DFT results

The (11-20) face of CaHgO₂ (space group R-3m) (7.1 Å slab) was studied in HSE06 hybrid DFT, where its specific surface energy equals 0.54 J m-2. Within HSE06 hybrid DFT, a thin (001)-oriented layer of Hf₂O (with a thickness of about 8 Å) is found to have an electron work function of 3.28 eV. A S-for-Se substitution in 2H-niobium diselenide (site fraction 1/16) was studied in rVV10 (remark: doubtful: the cells may differ in a second way, such as a distortion that only some of them made, so their differences needn't come from the stated change), where its near-Fermi-level density of states (DOS, window half-width ≈ 0.4 eV) equals 0.734 states/eV per atom. A Pd-for-Ag substitution (next to 4 Ag, 5 Co and 3 Cu) in Co₂Ag₂Cu₃ (space group Cm) (site fraction 1/10) was studied in DFT (PBEsol), where its unit cell dimension a equals 8.557 angstrom, its cell length b equals 2.632 angstrom, its unit cell dimension c equals 7.882 angstrom, its average bond length at the dopant site (12 nearest neighbors) equals 2.635 angstrom and its atomic volume change ΔΩ/Ω_0 equals -0.419 %. The (100) surface of HfTaC2 (space group P4/nmm) (9.6 Å film) was studied in r2SCAN meta-GGA (remark: doubtful: it includes the strain energy of another functional's geometry), where its specific surface energy equals 3.62 J m-2. Within HSE03, the (001) face of NaMoF₆ (space group Fm-3m) (4.2 Å slab) is found to have a magnetic moment of 0.12 μB/atom. Within r2SCAN meta-GGA, a neutral vacancy on the Al sublattice (site 2 of 2) in Ga₄Al₃P₇ (space group Imm2) (28-atom simulation cell) is found to have an average outward movement of the atoms coordinating the defect site of -0.044 angstrom and a largest host-atom relaxation distance of 0.068 angstrom. Within DFT (PBEsol), ordered Mg₀.₁₂₅Zn₀.₅Cd₀.₃₇₅S₀.₂₅Se₀.₂₅Te₀.₅ (space group P1) is found to have an E_form of -0.58 eV per atom. The (010) face of lanthanum zinc titanate (space group P2₁/c) (11.2 Å slab) was studied in HSE06 hybrid DFT, where its theoretical band gap E_g equals 4.69 eV. When bulk La2ZnTiO6 (P21/c) is measured, the band gap is 3.9 eV (powder, diffuse reflectance). A neutral vacancy on the Ga sublattice (site 2 of 2) in ordered In₀.₆₂₅Ga₀.₃₇₅Te (space group I4/mmm) (32 atoms per supercell, pure elements as reference) was studied in HSE06 hybrid DFT (remark: doubtful: it includes the strain energy of another functional's geometry), where its E_form equals 0.05 eV. A neutral vacancy on the vanadium sublattice in vanadium(III) fluoride (space group Pm-3m) (32-atom simulation cell, F-rich chemical potentials) was studied in r²SCAN-L (remark: doubtful: it includes the strain energy of another functional's geometry), where its E_form equals -7.07 eV. Within DFT (PBEsol), a neutral S vacancy (site 3 of 5) in In2S5 (space group Cc) (28-atom cell, In-rich) is found to have an E_form of -0.05 eV. Ca4SmB3O10 (space group Cm) was studied in DFT (PBEsol), where its unit cell dimension a equals 8.041 angstrom, its cell length b equals 16.01 angstrom and its unit cell dimension c equals 3.539 angstrom. Experiment gives Ca4SmB3O10 (Cm) a = 8.106, b = 16.038, c = 3.578 Å (295 K, powder XRD, on the paper's own axes). potassium pentaselenide (space group C2/m) was studied in r2SCAN meta-GGA, where its volume equals 29.2 Å³/atom. Within DFT (PBEsol), the (010) surface of Fe2CoNi3 (space group Cmmm) (5.2 Å film) (remark: doubtful) is found to have a spin polarization near the Fermi level of -62.78 %. Within HSE06 hybrid DFT, ordered Sn₀.₂₅Si₀.₂₅Ge₀.₅ (space group P-4m2) is found to have a theoretical widest gap in the density of states around E_F of 0.568 eV and a theoretical HOMO-LUMO energy gap ΔE_HL of 0.568 eV.